First-principles data

Crystal  Space group  System  Method  Remark  Result  expt.
orthorhombic intermetallic Fe$_4$Pt$_3$Pd  Cmmm, no. 65  (010) plane strained biaxially by +1%  RPBE  -  density of states within about 0.2 eV of the Fermi level 0.665 states/eV per atom; spin polarisation near the Fermi level -46.38 %; largest spin moment on one atom 2.966 μB  -
trigonal gallium aluminum nitride GaAlN$_2$  P3m1, no. 156  (0001) biaxial strain, ε$_∥$ = +1%, ε$_⊥$ = 0  PBEsol  -  energy relative to the unstrained cell 3.179 meV/atom; mean in-plane stress, positive in tension 4.749 GPa  -
orthorhombic BiSbO$_4$  Cmmm, no. 65  -  SevenNet-l3i5+D3(BJ) (machine-learned potential)  without LO-TO splitting  highest zone-center phonon frequency 688 cm⁻¹  BiSbO4 (C2/c): highest zone-centre phonon = 783 cm⁻¹ (powder, Raman)
trigonal Cd$_2$SSe  P3m1, no. 156  under uniaxial strain of +1.5% in the [0001] direction, other dimensions fixed  MACE-MPA-0+D3(BJ) (machine-learned potential)  -  lowest optical phonon at the zone centre (negative if imaginary) 34.79 cm⁻¹  -
monoclinic HfO$_2$  -  (001) plane strained biaxially by +1%  PBE  -  lattice constant a 5.215 Å; lattice constant b 5.260 Å; lattice constant c 5.306 Å; density 9.754 g/cm³; mean distance to the nearest neighbour 2.104 Å; shortest distance from O to its first shell of neighbours 2.071 Å  HfO2 (P21/c): a = 5.117, b = 5.175, c = 5.291 Å (on the paper's own axes); unstrained HfO2 (monoclinic, baddeleyite type, P21/c): density = 10.108 g/cm³ (298 K, X-ray density)
BaMgF2I2  Cm  -  PBE0@PBE  -  theoretical band gap 4.39 eV  -
MgCdSn2As4  I-4  -  PBEsol  -  formation energy -0.18 eV per atom  -
hexagonal strontium aluminum germanide SrAlGe  P-6m2, no. 187  -  r2SCAN  -  volume 25.4 Å³ per atom  -
orthorhombic TiSiGe  F222, no. 22  -  PBEsol  -  volume 14.6 Å³ per atom  -
Al3InGaN5  R3m  -  PBE  doubtful: it includes the strain energy of another functional's geometry  formation energy -0.58 eV per atom  -
FeCo2NiB2  Cm  +2% biaxial strain in the (001) plane  PBE  -  density of states within about 0.2 eV of the Fermi level 0.998 states/eV per atom; spin polarisation near the Fermi level -52.61 %; largest spin moment on one atom 2.094 μB; energy relative to the unstrained cell 6.018 meV/atom; mean in-plane stress, positive in tension 6.142 GPa  -
tetragonal titanium niobium oxide TiNbO$_4$  P-4m2, no. 115  -  PBE  -  net magnetic moment 0.15 μB per atom  -
orthorhombic scandium cobalt carbide Sc$_3$CoC$_4$  Immm, no. 71  -  PBE  -  lattice constant a 3.427 Å; lattice constant b 4.337 Å; lattice constant c 11.96 Å; density 4.519 g/cm³; mean distance to the nearest neighbour 1.873 Å; shortest distance from Co to its first shell of neighbours 2.065 Å  a = 3.393, b = 4.369, c = 11.985 Å (293 K, diffraction, on the paper's own axes)
tetragonal strontium lanthanum gallium oxide SrLaGaO$_4$  I4mm, no. 107  (110) biaxial strain, ε$_∥$ = +1.5%, ε$_⊥$ = 0  WC  doubtful  hole mass (harmonic mean over directions) 2.422 m_e  -
21R-SiC  R3m, no. 160  -  PET-OMAD-S (machine-learned potential)  -  volume 10.3 Å³ per atom  SiC (P3m1): volume = 10.34 Å³/atom (diffraction)
monoclinic yttrium scandium indium nitride YSc$_4$InN$_6$  C2/m, no. 12  (001) plane strained biaxially by +1.6%  PBEsol  -  theoretical band gap 0.65 eV  -